Within DFT (PBEsol), HfZr₃CN₃ (Amm2) (-1.2% uniaxial deformation along [001]) is found to have an electronic DOS in a window of about ±0.2 eV centered on the Fermi energy of 0.262 states/eV per atom, a strain-induced change in total energy of 3.076 meV/atom and a tension-positive uniaxial stress of -7.015 GPa.

Within DFT (PBEsol), HfO₂ (P4₂/nmc) (+1.6% (001) biaxial strain) is found to have a strain-induced change in total energy of 9.875 meV/atom and a mean in-plane stress σ_∥ (positive = tensile) of 9.373 GPa.

In experiments on NaNbO3 (rhombic, Pbcm), the formation enthalpy is -1325 kJ/mol (298 K). Within DFT (PBEsol), N-phase NaNbO₃ is found to have an E_form of -2.6 eV atom⁻¹.

HfZrSi₂O₈ (I4̄m2) (under biaxial strain of +2% in the (110) plane, other dimensions fixed) was studied in MACE-MPA-0 (machine-learned potential), where its strain-induced change in total energy equals 13.32 meV/atom and its mean in-plane stress σ_∥ (positive = tensile) equals 9.189 GPa.

Within HSE06 hybrid DFT, W3CrN4 (C2/m) (at 10 GPa) is found to have a highest spin magnetic moment among all atomic sites of 2.193 μB.

Within DFT (PBEsol), AuScSe2 (P3m1) is found to have an atomic volume of 24 Å3/atom.

Within DFT (PBE), LaB₃O₆ (C2) (remark: without LO-TO splitting) is found to have a highest-frequency Γ mode without LO–TO splitting of 1412 cm^-1.

Within PBE+D3, Cd₂Hg₂SeTe₃ (R3m) (+1.5% (0001) biaxial strain) (remark: doubtful: the gap is so narrow that the bands may be crossed or inverted) is found to have a calculated minimum direct band gap of 0.017 eV.

Within HSE06 hybrid DFT, a sheet of SnCdSSe is found to have a calculated minimum direct band gap of 1.137 eV.

SmMn₂Si₂ (I4/mmm) was studied in DFT (PBEsol), where its atomic volume equals 16 Å3/atom.

Pb4Sn2P2O13 (Imm2) was studied in DFT (PBE) (remark: doubtful: it includes the strain energy of another functional's geometry), where its E_form equals -1.4 eV atom⁻¹.

Within PBE+D3, Al₅NP₄ (Imm2) is found to have an atomic volume of 18 Å3/atom.

Within vdW-DF, Sn₂Si₃Ge₅ (I4̄m2) (+1.2% (001) biaxial strain) is found to have a mean in-plane stress σ_∥ (positive = tensile) of 1.115 GPa.

WCr₃O₈ (Cmmm) (-1.6% (001) biaxial strain) was studied in MACE-MPA-0 (machine-learned potential), where its atomic volume equals 11 Å3/atom.

A sheet of Sr2CuO2I2 (-0.5% biaxial strain in its plane) was studied in PBE+D3(BJ), where its WF equals 6.0 eV.

CaFCl (P4/nmm) (+0.75% biaxial strain in the (001) plane) was studied in DFT (PBE), where its CBM effective mass equals 0.70 m₀.

TaSn2S3Se3 (P3m1) (on the lattice of VSn2S3Se3) was studied in DFT (PBE), where its electronic DOS in a window of about ±0.2 eV centered on the Fermi energy equals 0.236 states/eV per atom.

Within PET-OMat-S (machine-learned potential), Sc2InAlN4 (R-3m) is found to have a c44 of 92.16 GPa, a VRH Poisson's ratio of 0.266, a longitudinal wave velocity of the polycrystalline aggregate of 7.955 km/s, a transverse wave speed c_T in a polycrystalline solid of 4.493 km/s and a θ_D^el of 666.4 K.

Within DFT (PBE), W₂IrAg (Pmm2) is found to have an atomic volume of 16 Å3/atom.

TaCoGe (P4/nmm) (cell parameters taken from TaPdGe) was studied in DFT (PBE), where its electronic DOS in a window of about ±0.2 eV centered on the Fermi energy equals 1.007 states/eV per atom, its electron spin polarization in an energy window around E_F equals -14.95 % and its highest spin magnetic moment among all atomic sites equals 0.831 μB.

Measurements on ZrSi (Cmcm) find a volume of 17.49 Å³/atom (diffraction). ZrSi (P6₃/mmc) was studied in PET-MAD-S 1.6 (machine-learned potential), where its atomic volume equals 25 Å3/atom.

Mo₂SSe₂Te (P3m1) (ordered P3m1 structure with 27% unlike-atom pairs) was studied in r²SCAN+D3(BJ), where its density equals 6.745 g/cm³, its average nearest-neighbor distance ⟨d_NN⟩ equals 2.523 angstrom, its a-axis lattice constant equals 3.323 angstrom and its cell parameter along the c axis equals 26.23 angstrom.

NiCu₂ (I4/mmm) (-0.8% (001) biaxial strain) was studied in MEAM (force field), where its atomic volume equals 11 Å3/atom.

HfSnO4 (P-421m) was studied in SevenNet-0 (machine-learned potential), where its E_form equals -2.6 eV atom⁻¹.